Calculated properties

- (110) RuPdGa2 surface (space group Fm-3m), t_film = 8.5 Å: r2SCAN meta-GGA ⟨dNN⟩ 2.559 Å, distance between the top and bottom atomic planes of the slab 6.679 Å, separation of the closest pair of atoms 2.505 Å
- AgInBi (space group F-43m), (110) surface, 4.8 Å film: PBEsol+D3(BJ) (remark: doubtful) work function Φ 4.23 eV
- Ta4N5 (space group I4/m), Sb_Ta center, dopant: Sb, 6.25%: r2SCAN-L DOS within ~0.4 eV of EF 0.198 states/eV per atom
- TiTaCo4Pt2 (space group Pmm2), neutral V_Co center (site 3 of 4), 32 atoms per supercell, pure elements as reference: DFT (PBEsol) defect formation enthalpy ΔHf 2.38 eV
- zinc(II) selenide (ZnSe) (space group Cmc2_1): PBEsol+D3 average volume per atom 21.7 Å³/atom; vs expt.: ZnSe (F-43m): volume 22.55 Å³/atom (diffraction)
- LaFeSn3 (space group I4mm), Co_Fe center, 1 in every 5 substituted: r2SCAN meta-GGA substitutional energy -0.88 eV
- Ca2AlGeP (space group P2_1/m): r2SCAN meta-GGA lattice constant a 6.619 Å, unit cell dimension b 4.223 Å, lattice parameter c 8.526 Å
- (11-20) LiBa2AgP2 surface (space group P-6m2), t_film = 4.4 Å: N12 ionization potential (IP) 2.27 eV
- HgZn2STeSe (space group Cm): Stillinger-Weber (force field) polycrystalline shear modulus in the Voigt-Reuss-Hill approximation 26.45 GPa, VRH Young's modulus 70.50 GPa, maximum phonon frequency at Γ (simulation cell) 415.5 1/cm, HgZn2SSe2–HgZn2STe2 mixing energy (P3m1 endmembers as reference) 4.6 meV atom⁻¹, Poisson's ratio (Hill) 0.333, polycrystalline P-wave velocity 4.102 km/s
- In3SbTe6 (space group P2_1/m): rVV10 DOS within ~0.4 eV of EF 0.252 states/eV per atom
- β-RbCO2: r2SCAN+D3(BJ) formation energy -1.72 eV/atom
- V6AlFeN2 (space group Amm2): SG4 average volume per atom 11.3 Å³/atom
- (100) Cu2AlBS4 surface (space group I-4), t_film = 5.1 Å: r2SCAN+rVV10 (remark: doubtful: the cells may differ in a second way, such as a distortion that only some of them made, so their differences needn't come from the stated change) surface energy σ 1.07 J/m^2
- Ba4CaTa3O12 (space group Im-3m): DFT-LDA DOS within ~0.4 eV of EF 0.241 states/eV per atom
- La4SnSb2 (space group I-42d), Ga substituting for Sn, 1 in 4: DFT (PBEsol) substitutional energy 0.85 eV
- Hf2TaSe4Te2 (space group C2/m), freestanding sheet, 1L: HSE06+D3(BJ) DOS within ~0.2 eV of EF 0.272 states/eV per atom
- beta-gallium monosulfide (space group P6_3/mmc), Sb_S center, 1 in every 16 substituted: rVV10 (remark: doubtful) total spin moment per cell 0.312 μ_B, maximum site-projected spin moment 0.087 μ_B
- V2MoFe (space group P4/mmm), Co_Fe center, 1 in every 8 substituted: r2SCAN meta-GGA (remark: doubtful: the cells may be in different spin or electronic states, so their differences needn't come from the stated change) lattice constant a 4.209 Å, lattice parameter c 3.033 Å, ⟨dNN⟩ (dopant site, 8-fold coordination) 2.590 Å, change in cell volume per atom 3.886 %
- ScIrAl2, film with its surfaces parallel to the (001) planes, ~14 Å thick, indexed on the ordered crystal's axes, outermost Al replaced by Tl: HLE17 work function Φ 4.43 eV
- (11-20) Sc2InSe surface (space group P6_3/mmc), t_film = 5.4 Å: HSE06 hybrid DFT (remark: doubtful: it includes the strain energy of another functional's geometry) surface energy σ 0.97 J/m^2
- CdZn2STe2 (space group I-4m2): r2SCAN meta-GGA harmonic average of the effective mass of holes over crystal directions 0.254 mₑ
- Ca6AgGa5 (space group Cmmm), (010) surface, 23.0 Å film: HSE06 hybrid DFT DOS within ~0.2 eV of EF 0.481 states/eV per atom
- Y2CrMnO6 (space group P2_1/c): r2SCAN meta-GGA (remark: not the ground state) maximum site-projected spin moment 3.418 μ_B
- Hf2N (space group Pnnm), (001) surface, 9.6 Å film: BEEF-vdW DOS within ~0.2 eV of EF 0.648 states/eV per atom